First-principles data

MgZr3O [Pm-3m] was studied in DFT-PBEsol, where its cell volume per atom equals 17.8 Å3/atom.
Within DFT-r2SCAN, In2GeSTe2 [P3m1] is found to have a min. optical phonon freq. at Γ (imag. as negative) of 40.46 1/cm.
Within DFT (LDA), Cd4HgS5 [I-4m2] is found to have a ΔH_f of -0.64 eV/atom.
Within DFT-r2SCAN, copper aluminium disulphide (CuAlS2) [No. 115] (under 9 GPa pressure) (remark: doubtful: two programs disagree under PBEsol) is found to have a lattice contribution to the c-axis thermal conductivity at 300 K of 10.34 W/m·K.
BaCF [No. 12] was studied in PET-MAD-S 1.6 (machine-learned potential) (remark: without LO-TO splitting), where its highest-frequency Γ mode without LO–TO splitting equals 1910 1/cm.
As measured, Au (Fm-3m) has a volume of 16.96 Å³/atom (diffraction). Within DFT-r2SCAN, dhcp gold is found to have a cell volume per atom of 17.6 Å3/atom.
Experiment gives unstrained ScSbNi2O6 (R3) an ordered moment of 1.72 μB (for Ni, 4 K, neutron powder diffraction). ScSbNi2O6 [No. 146] (-1.5% biaxial strain parallel to (11-20)) was studied in DFT-HSE06 (remark: not the ground state), where its largest single-site spin moment (m_max) equals 1.738 μB, its total energy per atom referenced to zero strain equals 5.030 meV/atom and its average in-plane normal stress (+ tensile, − compressive) equals -5.042 GPa.
Within DFT-PBEsol, sodium lead cadmium chloride (Na2PbCdCl6) [No. 146] (ε_[1-100] = +1.5%, uniaxial) is found to have a total energy per atom referenced to zero strain of 0.408 meV/atom and a uniaxial normal stress (compression negative) of 0.335 GPa.
As measured, unstrained TaV2 (Fd-3m) has a volume of 15.29 Å³/atom (diffraction). C15 TaV2 (-1.6% biaxial strain parallel to (111)) was studied in DFT-HSE06, where its cell volume per atom equals 14.6 Å3/atom.
Within CHGNet 0.3.0 (machine-learned potential), the Nb-Ru compound Nb3Ru [No. 225] (under 10 GPa pressure) is found to have a min. optical phonon freq. at Γ (imag. as negative) of 83.98 1/cm.
Within DFT-r2SCAN, ilmenite magnesium titanium trioxide (+1% biaxial strain parallel to (11-20)) is found to have a total energy per atom referenced to zero strain of 2.022 meV/atom and an average in-plane normal stress (+ tensile, − compressive) of 3.122 GPa.
magnesium hafnium titanium nitride (Mg2HfTiN4) [No. 10] (ε_[001] = +1.5%, uniaxial) was studied in PET-OMAD-S (machine-learned potential), where its total energy per atom referenced to zero strain equals 2.954 meV/atom and its uniaxial normal stress (compression negative) equals 6.008 GPa.
Within Stillinger-Weber (force field), HgZn3Se3Te [No. 160] is found to have an elastic tensor component C44 of 19.44 GPa, a Poisson's ratio (Voigt–Reuss–Hill average) of 0.327, a v_L (polycrystal) of 4.007 km s⁻¹, a v_t (polycrystal) of 2.031 km s⁻¹ and a Θ_D (elastic) of 230.7 K.
the Ba-Cd-Al compound BaCdAl [No. 139] (at the lattice parameters of BaMgAl) was studied in DFT-HSE06, where its min. optical phonon freq. at Γ (imag. as negative) equals 63.16 1/cm.
sodium bismuth indium selenide (Na2BiInSe4) [No. 10] was studied in HSE12s, where its cell volume per atom equals 25.5 Å3/atom.
Within DFT (LDA), the Sr-Y-Al compound SrYAl4 [No. 119] is found to have a DOS near E_F (about ±0.2 eV) of 0.638 states/eV per atom.
the Ti-Pb compound Ti2Pb [No. 63] was studied in DFT-r2SCAN, where its cell volume per atom equals 19.1 Å3/atom.
the W-Pt-Ni compound WPt2Ni [No. 119] was studied in PET-OMat-S (machine-learned potential), where its min. optical phonon freq. at Γ (imag. as negative) equals 121.5 1/cm.
Within rev-vdW-DF2, potassium rhodium selenide (KRhSe2) [No. 160] (remark: without LO-TO splitting) is found to have a highest-frequency Γ mode without LO–TO splitting of 227 1/cm.
Within DFT-PBEsol, Sc2Se3 [Immm] (+1% uniaxial strain along [010], other dimensions held) (remark: without LO-TO splitting) is found to have a highest-frequency Γ mode without LO–TO splitting of 278 1/cm.
the Ti-Hf-Cu compound Ti3HfCu2 [No. 123] was studied in optPBE-vdW, where its DOS near E_F (about ±0.2 eV) equals 1.125 states/eV per atom, its spin polarization near the Fermi level equals 0.19 % and its largest single-site spin moment (m_max) equals 0.668 μB.
lanthanum iridium zinc boride (LaIr2Zn2B) [No. 123] was studied in DFT-HSE06, where its theoretical E_g equals 0.00 eV.
Within DFT-r2SCAN, HgZn2SSe2 [Cm] (remark: without LO-TO splitting) is found to have a highest-frequency Γ mode without LO–TO splitting of 298 1/cm.
Within HSE12, the Ta-Mo compound TaMo8 [No. 139] (remark: without LO-TO splitting) is found to have a highest-frequency Γ mode without LO–TO splitting of 304 1/cm.